Calculated properties

DFT-PBEsol predicts that PbCdRb₂ (Cmcm, no. 63) has a ρ_calc of 4.921 g cm⁻³, an average nearest-neighbor distance of 3.356 angstrom, a lattice parameter along the a axis of 11.39 angstrom, a lattice parameter b of 8.712 angstrom, a lattice parameter c of 6.673 angstrom and a mean distance d_avg of the 15 nearest atoms from the Rb site of 4.155 angstrom.
r2SCAN+D3(BJ) predicts that SnAl₂MgO₆ (P3̄m1, no. 164) has a m_h* (harmonic average over directions) of 1.320 m_0 and a median energy of optical excitations of 10.77 eV.
DFT-HSE06 gives In₄PAsSb₂ (C2, no. 5) a calculated energy gap of 0.33 eV.
MACE-MPA-0 (machine-learned potential) predicts that TaCoNi (Cmcm) has a lowest optical phonon frequency at Γ (imaginary shown as negative) of 101.5 cm^-1.
DFT-PBEsol gives Bi₂UO₆ (P3̄m1, no. 164) ((0001) in-plane biaxial strain of +3%) a static relative permittivity of 45.5.
DFT-PBEsol gives Al₄Fe₃Ru (P4/mmm, no. 123) a bulk modulus B of 191 GPa.
DFT-PBEsol predicts that Co4Cu3 (R-3m) has a formation energy from the elements of 0.07 eV per atom.
DFT (LDA) predicts that CuNCO (Cmcm) (at 8 GPa) has a CBM effective mass of 0.52 m_0.
DFT-r2SCAN gives Cd6S2SeTe3 (P3m1) (-1% uniaxial strain along [0001]) a calculated lowest direct bandgap of 0.567 eV.
PBE0 gives BiAgBa (P6₃/mmc, no. 194) ((112̄0) in-plane biaxial strain of +3%) (remark: doubtful: the k-points may have missed a band edge, or a crossing of bands) a calculated lowest direct bandgap of 0.783 eV.
DFT-PBEsol predicts that PdFeNb₆ (Pm3̄, no. 200) has a bulk modulus B of 209 GPa.
DFT (LDA) gives Hg4SSe3 (P3m1) a calculated energy gap of 0.00 eV.
PET-OMat-S (machine-learned potential) gives In₂ScB₂N₅ (R3m, no. 160) (remark: without LO-TO splitting) a highest phonon wavenumber at q = 0 (without LO–TO splitting) of 1147 cm^-1.
DFT-PBEsol predicts that PtGaAlCu₆O₈ (F4̄3m, no. 216) has a formation energy from the elements of -0.73 eV per atom.
DFT-r2SCAN predicts that Al₃Ga₅N₈ (Amm2, no. 38) has a formation energy from the elements of -1.04 eV per atom.
Experiment gives unstrained Pd2V (Immm) a volume of 14.18 Å³/atom (diffraction). DFT-PBEsol predicts that Pd₂V (Immm, no. 71) ((010) in-plane biaxial strain of -1%) has a volume of 13.7 Å3/atom.
r2SCAN+SOC gives Sr2InBi5 (Cmmm) a DOS near E_F (about ±0.2 eV) of 0.559 states/eV per atom and a total energy with respect to the I4/mmm structure of -8.76 meV atom⁻¹.
DFT-r2SCAN predicts that YNaPo₂ (R3̄m, no. 166) has a volume of 34.0 Å3/atom.
PET-OMAD-S (machine-learned potential) predicts that Hf3GaN2 (Immm) has a volume of 14.1 Å3/atom.
DFT (LDA) predicts that Xe (Fmmm) has a volume of 54.4 Å3/atom.
PET-MAD-S 1.6 (machine-learned potential) gives Ba2WInO6 (Fm-3m) (on the lattice of Ba2WAlO6) a bulk modulus B of 271 GPa.
DFT-PBEsol gives WHgF₆ (R3̄, no. 148) a ρ_calc of 4.336 g cm⁻³, an average nearest-neighbor distance of 2.067 angstrom, a lattice parameter along the a axis of 5.791 angstrom, a lattice parameter c of 19.72 angstrom and a mean distance d_avg of the 6 nearest atoms from the W site of 1.845 angstrom.
DFT-r2SCAN predicts that Be₂Si₂P₃As (P1, no. 1) (P1-type order, 58% pairs of dissimilar atoms) has a volume of 17.2 Å3/atom.
LMBJ predicts that Zn₂SnCdTe₄ (I4̄, no. 82) ((001) in-plane biaxial strain of +1.5%) has a calculated lowest direct bandgap of 1.885 eV.
PET-MAD-S 1.6+D3(BJ) (machine-learned potential) predicts that NaKRbSb (P6₃mc, no. 186) has a formation energy from the elements of -0.59 eV per atom.
DFT-PBEsol predicts that AuCuSc₃ (P2/m, no. 10) has an elastic Debye temperature θ_D of 276.8 K.
DFT-PBEsol gives Ag₅Sc (C2/m, no. 12) (remark: without LO-TO splitting) a highest phonon wavenumber at q = 0 (without LO–TO splitting) of 211 cm^-1.
DFT-PBEsol predicts that Ni₂BeSi (P4/mmm, no. 123) has a formation energy from the elements of -0.51 eV per atom.
AM05 gives zinc fluorotitanate (ZnTiF₆) (Fm3̄m, no. 225) (16 GPa) a volume of 13.0 Å3/atom.
r2SCAN+SOC predicts that α-AuTi has a calculated energy gap of 0.00 eV.
DFT-HSE06 gives Hg₅Mg₂STe₆ (Cm, no. 8) (remark: doubtful: two programs disagree under PBEsol) a lattice parameter along the a axis of 32.55 angstrom.
DFT-HSE06 gives Pb₅Si₄C₃ (Pm, no. 6) a DOS near E_F (about ±0.4 eV) of 0.200 states/eV per atom.